At the evGW@r2SCAN level, CsKH₂S₂ (Pm) (+1% biaxial strain in the (100) plane) shows a calculated direct band gap of 6.367 eV.
At the MS-PBEl level, La3NOS2 (C2/m) (+2.25% shear strain between [100] and [010]) shows a calculated direct band gap of 2.285 eV.
At the RS-DDH level, SnS2 (Fd-3m) shows a calculated direct band gap of 2.432 eV. In the lab, SnS2 (CdI2 type (C6), P-3m1) shows a smallest direct gap of 2.88 eV (direct transition, optical absorption).
At the HSE level, ScVO₄ (P2/c) (at 3 GPa) shows a calculated direct band gap of 3.579 eV. Measurements on ScVO4 (I41/amd) at ambient pressure find an optical gap of 3.49 eV (77 K, lowest band of the luminescence excitation spectrum).
According to HISS+SOC, Pb₃Sn₂S₂Se₃ (R3m) (-1% biaxial strain in the (11-20) plane) has a calculated direct band gap of 0.469 eV, an E_strained − E_unstrained of 1.130 meV atom⁻¹ and a direction-averaged in-plane stress σip (positive for tension) of -0.673 GPa.
According to GGA-PBEsol, calcite-type ZnCO₃ (at 3 GPa) has a calculated direct band gap of 4.639 eV.
According to SCAN, CdHgZn₂Te₄ (P3m1) has a calculated direct band gap of 0.356 eV.
According to HSE, SrAl₂Te₄ (I422) (-0.75% biaxial strain in the (001) plane) has a calculated direct band gap of 2.314 eV.
According to PBEsol+D3, Sr₄Sb₂O (I4mm) (remark: doubtful) has a calculated direct band gap of 1.075 eV.
According to r2SCAN0, chalcopyrite CuGaSe2 (I-42d) (at 1 GPa) has a calculated direct band gap of 2.292 eV. Experimentally, CuGaSe2 (chalcopyrite, I-42d) at ambient pressure has a band gap of 1.71 eV.
According to B1WC, Na₂PdO₃ (C2/m) has a calculated direct band gap of 2.807 eV.
According to MS1, Cd₂PbS₂Te (P3m1) (on the lattice of Cd2HgS2Te) has a calculated direct band gap of 1.079 eV.
At the GW (G0W0@HSE06) level, La2ZnPtO6 (R-3) shows a calculated direct band gap of 4.107 eV.
According to HSE06+D3(BJ), HfSnS4 (C2/m) has a calculated direct band gap of 1.467 eV.
At the HSE level, CaBaTi₂O₆ (Amm2) shows a calculated direct band gap of 4.291 eV.
According to HSEsol, B₅P₃Sb₂ (R3m) (+3% biaxial strain in the (0001) plane) has a calculated direct band gap of 1.474 eV.
At the HSE level, Ag₂TlBiI₄Br₂ (P1) shows a calculated direct band gap of 2.982 eV.
At the DD-PBE0 level, RbNaO (F-43m) shows a calculated direct band gap of 4.090 eV and a median energy of optical excitations of 9.442 eV.
At the LAK level, KMg₄Sb₃ (R-3m) (+3% biaxial strain in the (0001) plane) shows a calculated direct band gap of 1.017 eV.
According to HSE, NaHg₂AlS₄ (I-42m) has a calculated direct band gap of 2.061 eV.
At the GGA-PBEsol level, YAgSe₂ (P-3m1) shows a calculated direct band gap of 1.197 eV.
At the HISS+SOC level, Ga₇P₃As₃Sb (R3m) shows a calculated direct band gap of 0.651 eV.
According to HSE, Sr2CaSbBr2Cl (P4/mmm) has a calculated direct band gap of 2.270 eV.
At the r²SCAN level, 2H-CuGaO2 (P63/mmc) shows a calculated direct band gap of 2.193 eV. As measured, CuGaO2 (Pna21) has a band gap of 1.47 eV (powder, diffuse reflectance absorption edge).
At the PBEsol0 level, CaSe2 (I4/mcm) shows a calculated direct band gap of 3.200 eV.
According to HSE, ordered Mg₀.₅Zn₀.₅O (R-3m) (+1.6% uniaxial strain along [0001], other dimensions held) has a calculated direct band gap of 3.915 eV. Experiment gives Mg0.5Zn0.5O (alloy, P63mc) a band gap of 4.5 eV (film).
According to HSE, PbHg4SeTe4 (R3m) has a calculated direct band gap of 0.342 eV.
According to HSE, Mg₄Bi₂O (I4/mmm) has a calculated direct band gap of 1.068 eV.
At the HSE level, CaMg₅P₄ (P-3m1) shows a calculated direct band gap of 2.800 eV and an orientationally averaged effective hole mass (harmonic average) of 0.332 mₑ.
At the HSE level, B₂PSb (P-4m2) (+3.38% shear strain between [110] and [001]) shows a calculated direct band gap of 1.281 eV.
According to PBEsol+D3(BJ), SbNS₂F₆ (C2/m) (at 3 GPa) has a calculated direct band gap of 2.264 eV.
At the rVV10 level, SnPb3F4Br4 (Cm) shows a calculated direct band gap of 2.406 eV.